First-principles data

NiPt₃ (space group #123) by rSCAN (remark: not the ground state; doubtful) => volume per atom 14.3 Å3/atom
Ti5Ga3 (space group Cmmm) by PBEsol => volume per atom 15.5 Å3/atom; vs observed: Ti5Ga3 (P63/mcm): volume 16.55 Å³/atom (diffraction)
2H-YCuO₂ (space group #194), (101̄0) plane strained biaxially by +1.2% by PBEsol => volume per atom 15.2 Å3/atom
Pb3Si6C (space group Imm2) by r²SCAN => volume per atom 23.0 Å3/atom
rock-salt YN, (110) plane strained biaxially by +0.8% by PBEsol => volume per atom 14.5 Å3/atom; vs observed: unstrained YN (Fm-3m): volume 14.50 Å³/atom (diffraction)
1T''-VTe₂, (010) plane strained biaxially by +2% by r²SCAN+D3(BJ) => volume per atom 25.0 Å3/atom
ordered Mg₀.₇₅Cd₀.₂₅F₂ (space group #65), (100) plane strained biaxially by -1.5% by PBEsol => volume per atom 11.7 Å3/atom
CdHgZn₄Se₆ (space group #156) by Stillinger-Weber (force field) => volume per atom 24.4 Å3/atom
NbWFe₂Co₈ (space group #115), (100) plane strained biaxially by +0.75% by CHGNet 0.3.0 (machine-learned potential) => volume per atom 12.0 Å3/atom
BaLi₂HfSe₄ (space group #121) by r²SCAN => volume per atom 27.3 Å3/atom
ZrTeFI (space group R3m), R3m order with 40% unlike pairs by r²SCAN+D3(BJ) => volume per atom 25.2 Å3/atom
C₁₄H₁₂F₁₂I₂N₂ (space group #2) by HSE06+D3(BJ) => volume per atom 12.2 Å3/atom; vs observed: volume 12.08 Å³/atom (90 K, diffraction)
CO₂ (space group #136) by optB88-vdW => volume per atom 13.7 Å3/atom; vs observed: CO2 (Pa-3): volume 14.82 Å³/atom (150 K, diffraction)
Al₄NP₂Sb (space group #6) by PBEsol => volume per atom 19.0 Å3/atom
CaZn₂O₃ (space group #71), 15 GPa by rigid-ion Morse (force field) => volume per atom 10.2 Å3/atom
Sc₃S₄ (space group #12), (010) plane strained biaxially by -1.5% by r²SCAN => volume per atom 19.8 Å3/atom
CaCuAuSn₂ (space group #8) by r²SCAN => volume per atom 22.9 Å3/atom
In₂Al₄P₃Sb₃ (space group #156) by PBEsol => volume per atom 26.3 Å3/atom
Ba₄Cu₈SnBiAs₆ (space group #121) by PET-OMat-S (machine-learned potential) => volume per atom 21.4 Å3/atom
InAl2P2As (space group P3m1) by HSE06 => volume per atom 22.9 Å3/atom
TaMoNiAl₉ (space group #146) by PET-OMat-S (machine-learned potential) => volume per atom 15.3 Å3/atom
NaNbO₂ (space group #187) by PBEsol => volume per atom 11.0 Å3/atom; vs observed: NaNbO2 (P63/mmc): volume 11.01 Å³/atom (diffraction)
Sn₄Cd₂Se₃Te₃ (space group #10), 2 GPa by r²SCAN => volume per atom 27.4 Å3/atom
NaPuCO5 (space group P63/mmc), +2.4% biaxial strain in the (11-20) plane by PET-OMat-S (machine-learned potential) => volume per atom 14.1 Å3/atom